Calculated properties

Crystal  Space group  Case  experiment  Functional  Remark  Ionization energy [eV]
W2Te3S  #8  two-dimensional crystal, 1 layer  -  rev-vdW-DF2  -  4.97
2H-WS2  P63/mmc  sheet, 3 layers  WS2 (R3m): ionisation energy = 5.74 eV (film, 1 layer)  rev-vdW-DF2  -  5.43
(10-10)-oriented YAl2N3 surface  #164  13.4 Å film  -  DFT (r2SCAN)  -  2.24
1T-SnSe2  #164  two-dimensional crystal, 2 layers  -  DFT (LDA)  -  6.08
(1 0 0)-oriented rutile GeO2 surface  #136  6.7 Å film  -  PBEsol+D3(BJ)  -  8.45
(1 1 0)-oriented Si surface  #12  6.5 Å film, hydrogen-capped  -  HSE06@PBE  -  5.60
(0 1 0)-oriented CdHgZn2S4 surface  #8  9.9 Å film  -  PBE+D3  -  5.84
(0 1 0)-oriented YScIn2N4 surface  #8  8.3 Å film  -  DFT (r2SCAN)  -  3.98
(1 1 0)-oriented c-BN surface  -  12.7 Å film  -  vdW-DF-cx  -  6.79
(11-20)-oriented ScAlN2 surface  #160  6.6 Å film  -  DFT-PBE  -  4.29
corundum-type In2O3  R-3c  (0001) surface, 4.8 Å film  In2O3 (Ia-3): ionisation energy = 8.15 eV  DFT-PBE  -  5.57
TiSn2S3Se3  #146  two-dimensional crystal, 2 layers  -  hybrid DFT (HSE06)  doubtful  6.58
(1 1 0)-oriented 3C-SiC surface  -  6.2 Å film, hydrogen-capped  -  DFT (LDA)  -  5.33
ZrSnS4  #10  two-dimensional crystal, 2 layers  -  r²SCAN+rVV10  -  6.89
As2Te3  #12  two-dimensional crystal, 1 layer  -  optB88-vdW  -  4.80
AlPO4  P21  (001) surface, 9.0 Å film  -  DFT (r2SCAN)  -  8.20
(1 0 0)-oriented Pd2TeSe3 surface  #4  18.2 Å film  -  DFT (r2SCAN)  -  4.91
(0 1 0)-oriented MgPbS2 surface  #59  11.4 Å film  -  DFT-PBEsol  -  4.54
(11-20)-oriented Ti2NCl surface  #187  4.5 Å film  -  DFT (LDA)  -  4.30
(11-20)-oriented InAl2BSb4 surface  #160  10.5 Å film  -  DFT (LDA)  -  4.74
(10-10)-oriented 2H-ZnSe surface  -  3.5 Å film  ZnSe (F-43m): ionisation energy = 6.7 eV (approximate value)  DFT-PBEsol  -  5.71
(1 1 0)-oriented zincblende AlAs surface  #216  8.1 Å film  AlAs (F-43m): ionisation energy = 6 eV  r²SCAN+rVV10  -  5.68
WTiMoS6  Cm  sheet, 1 layer  -  PBE+D3(BJ)  -  6.07
ZrO2  Pca21  (100) surface, 5.3 Å film  -  vdW-DF-cx  -  7.15
(0 1 0)-oriented brookite TiO2 surface  -  4.6 Å film  TiO2 (anatase, I41/amd): ionisation energy = 7.3 eV (valence band maximum relative to vacuum)  DFT (r2SCAN)  -  8.47
(0 0 1)-oriented rutile-type SiO2 surface  -  6.7 Å film  SiO2 (amorphous): ionisation energy = 9.4 eV  DFT-PBE  -  6.90
(0 1 0)-oriented AlGaAs2 surface  #8  11.9 Å film  -  HSE06@PBE  -  5.58
HgP4  P21/c  (010) surface, 15.6 Å film  -  DFT-PBEsol  -  4.92
4H-PbI2  P63mc  sheet, 3 layers  -  PBEsol+D3(BJ)  -  6.06
(1 0 0)-oriented Al5NP4 surface  #44  7.5 Å film  -  HSE06@PBE  -  6.15
In3Al2GaSe6  -  two-dimensional crystal  -  DFT-PBEsol  doubtful  5.93
(0 1 0)-oriented Ge3Si surface  #44  6.5 Å film, hydrogen-capped  -  r²SCAN+D3(BJ)  -  4.63